First-principles data

formula; space group; case; expt.; method; result
AgAsS2Tl2; I-4m2, No. 119; at 1 GPa; -; PBEsol; lowest zone-center optical phonon frequency (negative if imaginary) 21.34 1/cm
Au6CdPd; I4/mmm, No. 139; -; -; MS0; volume per atom 17 A^3/atom
Cd3Te4Zn; I-42m, No. 121; -; -; PET-OMAD-S (machine-learned potential); formation energy per atom -0.4 eV/atom
CaCdZn3Se5; Imm2; -; -; r2SCAN+rVV10; mh* (harmonic average over directions) 0.764 m_0
SnGe2Te3; Cm; -; -; HSE06; formation energy per atom -0.1 eV/atom
Pd2Sc; Fddd, No. 70; -; -; PBEsol; "D(E) averaged from about 0.2 eV below to about 0.2 eV above EF 0.477 states/eV per atom; Drude ħω_p (rms average over x, y and z) 3.659 eV; mean ρ0 × λ over crystal directions 18.53 10⁻¹⁶ Ω m²"
SiZn3; Cmmm, No. 65; -; -; PBEsol; volume per atom 14 A^3/atom
C4SiTaTi2; P3m1, No. 156; -; -; r2SCAN; D(E) averaged from about 0.2 eV below to about 0.2 eV above EF 0.268 states/eV per atom
Al4S2Se3; C2/m, No. 12; on the lattice of In4Se3S2; -; HSE06; D(E) averaged from about 0.2 eV below to about 0.2 eV above EF 0.246 states/eV per atom
coesite (O2Si); -; +2.4% biaxial strain in the (100) plane, other dimensions held; unstrained O2Si (P42/mnm): optical gap 8.75 eV (single crystal, 290 K, optical absorption threshold); r2SCAN+D3(BJ); computed direct gap Eg,dir 6.255 eV
Co4MoTi5; P4/mmm, No. 123; -0.75% biaxial strain in the (110) plane; -; PBEsol; volume per atom 13 A^3/atom
Al2NP; Pmn21, No. 31; +3% biaxial strain in the (001) plane; -; PBEsol; volume per atom 15 A^3/atom